formula & space group & system & functional & remark & result & lab value \\
\hline
Sr2HfTiO6 & Pmm2 & +0.75% uniaxial strain along [100] & revPBE & - & me* 1.41 m₀ & - \\
ordered CuZnAs0.25P0.75 & P-43m, #215 & +1.5% (001) biaxial strain & PBE & - & V/N 16 Å³ per atom & - \\
ordered Hf0.5Zr0.5B & P4/mmm, #123 & - & PBE & - & bulk modulus B0 168 GPa & - \\
CaFe4O8 & R-3m, #166 & - & optB86b-vdW & - & magnetic moment 0.5 μB per atom & - \\
ordered AgInS0.5Se1.5 & C2, #5 & ε_[100] = -1.5%, uniaxial & PBE & doubtful: the gap is so narrow that the bands may be crossed or inverted & calculated direct band gap 0.115 eV & - \\
ordered Ca0.5Sr0.5TiO3 & Pmm2, #25 & -1.5% (001) biaxial strain & PBE & - & calculated band-gap energy 2.2 eV & - \\
cubic FeF3 & Pm-3m, #221 & +1.6% (001) biaxial strain & LDA & - & V/N 14 Å³ per atom & unstrained FeF3 (R-3c): volume 12.98 Å³/atom (diffraction) \\
LiHgP & F-43m, #216 & (111) biaxial strain, ε∥ = +3%, ε⊥ = 0 & PBE & - & lowest optical-branch frequency at the BZ center (negative for an imaginary mode) 104.8 cm^-1 & - \\
MgPbO3 & R3c, #161 & - & PBEsol & - & V/N 12 Å³ per atom & - \\
GaAl2As2Sb & Imm2, #44 & - & PBEsol & - & bulk modulus B0 65 GPa & - \\
cubic RbPbI3 & Pm-3m & - & PBEsol & - & bulk modulus B0 17 GPa & - \\
ordered Hf0.5Zr0.5O2 & P-4m2, #115 & under 12 GPa pressure & PBEsol & - & calculated direct band gap 4.402 eV & - \\
BiBr3 & P6322 & - & r2SCAN+D3(BJ) & - & V/N 34 Å³ per atom & BiBr3 (C2/m): volume 36.37 Å³/atom (diffraction) \\
Sn2PI & Pmc21 & -2.25% biaxial strain in the (100) plane, other dimensions held & r2SCAN+rVV10 & - & DOS at the Fermi level 0.214 states/eV per atom & - \\
WSeTe & - & 2D slab, in-plane strain: +1.5%, biaxial & r2SCAN & without LO-TO splitting & top zone-centre optical mode 277 cm^-1 & - \\
TeSe3 & P4/mmm & +1.6% uniaxial strain along [001] & LDA & - & V/N 24 Å³ per atom & - \\